[PET-MAD-S 1.6 (machine-learned potential)] PdPtSn8 (C222), -1.5% uniaxial strain along [100]: V/N = 24.0 Å3/atom
[PET-OMAD-S (machine-learned potential)] CaZn2Sb2 (P-3m1), at 0.5 GPa: V/N = 24.4 Å3/atom; vs experiment: CaZn2Sb2 (P-3m1) at ambient pressure: volume 25.50 Å³/atom (diffraction)
[MACE-MPA-0 (machine-learned potential)] La₂ScNb (Pmm2, no. 25) (remark: doubtful: it relaxed to a cell whose proportions differ from the given one's by over 8%): V/N = 26.9 Å3/atom
[rigid-ion Morse (force field)] MnO (I-4m2), +1.5% biaxial strain in the (001) plane (remark: doubtful: it relaxed to a cell whose proportions differ from the given one's by over 8%): V/N = 13.6 Å3/atom; vs experiment: unstrained MnO (Fm-3m): volume 10.99 Å³/atom (diffraction)
[MEAM (force field)] Fe2Mn (I4/mmm): V/N = 12.0 Å3/atom
[PET-MAD-S 1.6 (machine-learned potential)] LiZnBiS₄ (I4̄, no. 82), external pressure of 0.5 GPa: V/N = 24.1 Å3/atom
[GGA-PBEsol] BaSi (Cmcm, no. 63), (001)-plane biaxial strain: -3%: V/N = 29.1 Å3/atom; vs experiment: unstrained BaSi (Cmcm): volume 30.97 Å³/atom (diffraction)
[GGA-PBE] Ti₂MoVSi₄ (Pmm2, no. 25): V/N = 14.5 Å3/atom
[LDA] Sc₂BN₃ (P3̄m1, no. 164): V/N = 9.0 Å3/atom
[GGA-PBEsol] h-MgO (P6₃/mmc, no. 194), initial symmetry P63/mmc: V/N = 11.1 Å3/atom; vs experiment: MgO (Fm-3m): volume 9.34 Å³/atom (diffraction)
[GGA-PBE] MgCu₂ZrO₄ (P6̄m2, no. 187): V/N = 12.5 Å3/atom
[GGA-PBEsol] Co₂Ru₃Si₁₀ (I4/mmm, no. 139): V/N = 13.8 Å3/atom
[rev-vdW-DF2] ordered Sb₂Se₀.₅Te₂.₅ (Cm, no. 8): V/N = 31.6 Å3/atom
[GFN1-xTB (tight binding)] Co₂NiSi₆ (Immm, no. 71), external pressure of 8 GPa: V/N = 13.3 Å3/atom
[GGA-PBEsol] Na2MoO4 (Fd-3m), +1% uniaxial strain along [001]: V/N = 13.5 Å3/atom; vs experiment: unstrained Na2MoO4 (Fd-3m): volume 13.50 Å³/atom (298 K, diffraction)
[GGA-PBE] Ca₂FeMoBi₄ (P4̄m2, no. 115), external pressure of 1.5 GPa: V/N = 25.8 Å3/atom
[GGA-PBE] Zr₂VN₃ (P3̄m1, no. 164) (remark: doubtful): V/N = 11.0 Å3/atom
[PET-OMat-S (machine-learned potential)] TiCo₆Ge₄Si₂ (P6̄m2, no. 187): V/N = 12.6 Å3/atom
[SevenNet-0 (machine-learned potential)] AuCu₃Sn₄ (P2/m, no. 10), (001)-plane biaxial strain: +1.6%: V/N = 20.6 Å3/atom
[PET-MAD-S 1.6 (machine-learned potential)] ordered In₀.₇₅Ga₀.₂₅Se (Cmmm, no. 65): V/N = 24.6 Å3/atom
[PET-OMat-S (machine-learned potential)] Li₃Ni₃AgO₈ (R3̄m, no. 166), external pressure of 5 GPa: V/N = 9.3 Å3/atom
[GGA-PBEsol] Si₂CGe (P3m1, no. 156): V/N = 15.0 Å3/atom
[MACE-MPA-0 (machine-learned potential)] InGaPAs (R3m): V/N = 25.3 Å3/atom
[MACE-MPA-0 (machine-learned potential)] GeSi₂ (P3̄m1, no. 164): V/N = 21.3 Å3/atom